Calculated properties

r2SCAN+rVV10 gives RbKAl2Br8 (Cmmm) a computed direct gap E_g,dir of 2.881 eV.
GW (G₀W₀@PBE) predicts that ferroelectric LiNbO₃ (R3c) (+1.6% [0001] uniaxial strain) has a computed direct gap E_g,dir of 5.020 eV. In experiments on unstrained LiNbO3 (R3c), the smallest direct gap is 4.0 eV (single crystal, 298 K, direct transition).
GGA-PBE gives Cu₂Al₂Se₃Te (C2) (+1.6% axial strain along [100] at fixed cross-section) a computed direct gap E_g,dir of 0.732 eV.
GGA-PBEsol gives the potassium lithium vanadium sulfide K₂LiVS₄ (Fddd) (-2% biaxial strain parallel to (001)) a computed direct gap E_g,dir of 1.389 eV.
PW91 gives Sr2HfSnO6 (Fm-3m) a computed direct gap E_g,dir of 3.799 eV.
HSE predicts that wurtzite InAs (-3% biaxial strain parallel to (0001), zero out-of-plane strain) has a computed direct gap E_g,dir of 0.723 eV. In experiments on InAs (wurtzite, P63mc), the band gap is 0.44 eV (nanostructure, 300 K, polarized photocurrent spectroscopy).
B3LYP gives Ga₄As₃P (P4̄3m) a computed direct gap E_g,dir of 1.587 eV. When Ga4As3P (alloy, F-43m) is measured, the band gap is 1.72 eV (film, photoluminescence).
B3LYP predicts that the lanthanum tantalum niobium oxide La₂TaNbO₈ (C2) (at the lattice parameters of Y₂TaNbO₈) has a computed direct gap E_g,dir of 5.833 eV.
HSE predicts that rock-salt RbBr has a computed direct gap E_g,dir of 5.332 eV. Experiment gives it a band gap of 7.4 eV (rocksalt).
HSE06@PBE predicts that the cesium platinum carbide Cs₂PtC₂ (P3̄m1) has a computed direct gap E_g,dir of 2.122 eV.
GGA-PBE predicts that a free-standing 2D crystal of scandium telluride Sc₂Te₃ (+2% uniaxial strain along the shortest lattice vector) has a computed direct gap E_g,dir of 1.014 eV.
GFN1-xTB (tight binding) gives SnSi4C5 (I-4m2) (at 5 GPa) a computed direct gap E_g,dir of 2.127 eV.